Simulation summary

With DFT-r2SCAN, we obtain for the (100) surface of RbBaBr3 (space group Pmmn) (12.2 Å film) a surface energy of 0.24 J/m2.
With DFT-r2SCAN, we obtain for a substitutional In impurity at the Nb site in C15 NbCr2 (1 of 8 replaced) a density of states within about 0.4 eV of the Fermi level of 0.830 states/eV per atom.
With optB88-vdW, we obtain for TaNbN2 (space group P-3m1) a density of states within about 0.4 eV of the Fermi level of 0.300 states/eV per atom.
With optPBE-vdW, we obtain for InAl4As4Sb (space group Cm) a volume of 26.2 Å³/atom.
Calculations on a (010) slab of Be1 Te2 Zn1 (space group Cm, #8) (d_slab = 6.2 Å) with DFT-HSE06 yield a mean distance to the nearest neighbour of 2.454 Å, a distance between the film's outermost nuclei of 4.592 Å and a shortest distance between two atoms of 2.368 Å.
With DFT-HSE06, we obtain for a (100) slab of Cl1 Cu1 I1 (space group P-1, #2) (d_slab = 12.1 Å) (remark: doubtful: it includes the strain energy of another functional's geometry) a surface energy of 0.24 J/m2.
Calculations on Au1 La5 Sn2 (space group Pbam, #55) with BEEF-vdW yield a density of states within about 0.4 eV of the Fermi level of 1.134 states/eV per atom.
With PET-MAD-S 1.6 (machine-learned potential), we obtain for Al substituting for Zn (next to 2 Ni and 7 Zn) in NiZn6 (space group Cmcm) (1 in 24) a substitution energy of -0.29 eV.
Calculations on Pb4Sn4S4TeSe3 (space group Cm) with DFT (LDA) (remark: doubtful: it includes the strain energy of another functional's geometry) yield a formation energy of -0.48 eV/atom.
Calculations on Al2 Ge2 Nd1 (space group P-3m1, #164) with DFT-PBEsol yield a formation energy of -0.47 eV/atom.
With HISS, we obtain for the (100) surface of RbCaF3 (space group P4/mbm) (12.5 Å film) a computed smallest direct gap of 8.583 eV. Measurements on bulk RbCaF3 (Pm-3m) find a band gap of 10.9 eV.
Calculations on a (010) slab of Ga5 Ni1 Pd1 Sr1 (space group Imm2, #44) (d_slab = 10.7 Å) with DFT-PBEsol yield a density of states within about 0.2 eV of the Fermi level of 0.502 states/eV per atom.